SevenNet-0 (machine-learned potential) gives Cd₂ZnTe₃ in P3m1, #156 (under biaxial strain of +1% in the (0001) plane) a strain-induced change in total energy of 1.193 meV atom⁻¹ and an average in-plane stress (tensile positive) of 0.566 GPa.
r2SCAN gives Tl₂PdO₂ in Cmc2₁, #36 a formation energy of -0.6 eV per atom.
r2SCAN predicts that NaSrRhF₆ in P312, #149 has a formation energy of -2.9 eV per atom.
LDA predicts that MgZn4O5 in I-4m2 has a calculated direct band gap of 1.106 eV. When Zn0.8Mg0.2O (alloy, Fm-3m) is measured, the smallest direct gap is 4.73 eV (film, abstract says band gap).
SevenNet-0+D3(BJ) (machine-learned potential) gives NaCdI₃ in C2/m, #12 (at the lattice parameters of AgCdI₃) a min. optical phonon freq. at Γ (imag. as negative) of -41.33 1/cm.
LDA gives SrIrRhO₆ in P312, #149 (remark: doubtful) a formation energy of -1.7 eV per atom.
PBEsol gives ordered Cs₀.₂₅Rb₀.₇₅Sr₀.₅Ca₀.₅As in Fmm2, #42 a bulk elastic modulus of 21 GPa.
r2SCAN gives NbPd₄ in I4/m, #87 (-1.5% (001) biaxial strain, out-of-plane dimension fixed) a ⟨dNN⟩ of 2.737 Å, a minimum distance from Nb to its nearest neighbors of 2.737 Å and a first-shell Nb bond distance (max.) of 2.778 Å.
PBEsol predicts that CdO in P3m1, #156 (remark: without LO-TO splitting) has a top zone-centre optical mode of 453 1/cm. In experiments on CdO (rocksalt, Fm-3m), the highest zone-centre phonon is 262 cm⁻¹ (infrared measurements).
mBEEF gives VTiCN in I41md a formation energy of -1.1 eV per atom.
LAK gives Sc₂Co₃Pt in R3̄m, #166 (remark: doubtful: it includes the strain energy of another functional's geometry) a formation energy of -0.6 eV per atom.
r2SCAN gives AlB2N3 in P3m1 (at 10 GPa) a volume per atom of 7 Å³/atom.
PBEsol predicts that BaAsH in R3m, #160 has a formation energy of -0.7 eV per atom.
r2SCAN predicts that Zn₂Sn₂AsBi₃ in C2, #5 has a calculated density of 6.926 g/cm^3, a ⟨dNN⟩ of 2.611 Å, a length of lattice vector a of 14.20 Å, a b-axis length of 6.367 Å, a unit cell dimension c of 6.315 Å and a cell angle beta (conventional cell) of 116.0 °.
HSE06 predicts that Ta2GaC MAX phase in P63/mmc has a min. optical phonon freq. at Γ (imag. as negative) of 64.03 1/cm.
r2SCAN predicts that PdPt₅Cu₂ in I4/mmm, #139 (remark: doubtful) has a mean density of states in a window of roughly ±0.4 eV centred on EF of 0.814 states/eV per atom.